1. Sc5Ge3 [P63/mcm], +2.4% uniaxial strain along [1-100]: PET-OMAD-S (machine-learned potential) V/N 19.8 Å³ per atom
2. Cs₂UO₂Cl₄ [C2/m], +1.5% biaxial strain in the (010) plane: PBEsol V/N 29.2 Å³ per atom; vs lab value: unstrained Cs2UO2Cl4 (C2/m): volume 29.24 Å³/atom (diffraction)
3. C₆H₁₂Se₂ [P1̄]: rVV10 V/N 10.3 Å³ per atom
4. K₂Li₄SbAs [Pmm2]: SCAN V/N 25.4 Å³ per atom
5. Hf3Zr3CoBi2 [P-62m], +1% biaxial strain in the (0001) plane: r2SCAN V/N 21.8 Å³ per atom
6. Mg6RhPt5 [Cmmm], -1.5% uniaxial strain along [010]: PET-MAD-S 1.6 (machine-learned potential) V/N 15.3 Å³ per atom
7. Sr₂HfNiO₆ [Fm3̄m]: MACE-MPA-0 (machine-learned potential) V/N 12.4 Å³ per atom
8. Lu3TlC [Pm-3m]: PET-MAD-S 1.6 (machine-learned potential) V/N 21.4 Å³ per atom
9. CoCuAgAl₃ [I4/mmm]: r2SCAN V/N 13.4 Å³ per atom
10. Mg₂ZnHgSe₄ [Cm], +1% uniaxial strain along [100]: MACE-MPA-0 (machine-learned potential) V/N 27.3 Å³ per atom
11. FePdF₆ [R3̄]: PBEsol V/N 12.9 Å³ per atom
12. Hf₂N [I4₁/amd], +1.6% uniaxial strain along [110]: r2SCAN V/N 15.5 Å³ per atom
13. Hf₂ZrGeO₈ [Cmmm]: MACE-MPA-0 (machine-learned potential) V/N 12.1 Å³ per atom
14. USb₂ [P4/nmm], +1.5% uniaxial strain along [110]: PET-OMat-S (machine-learned potential) V/N 27.3 Å³ per atom; vs lab value: unstrained USb2 (P4/nmm): volume 26.59 Å³/atom (diffraction)
15. Ti₃Ir₄ [I4/mmm]: r2SCAN V/N 15.1 Å³ per atom
16. S [P3₂21], at 1.5 GPa: r²SCAN+D3(BJ) V/N 21.8 Å³ per atom; vs lab value: S (Fddd) at ambient pressure: volume 25.32 Å³/atom (diffraction)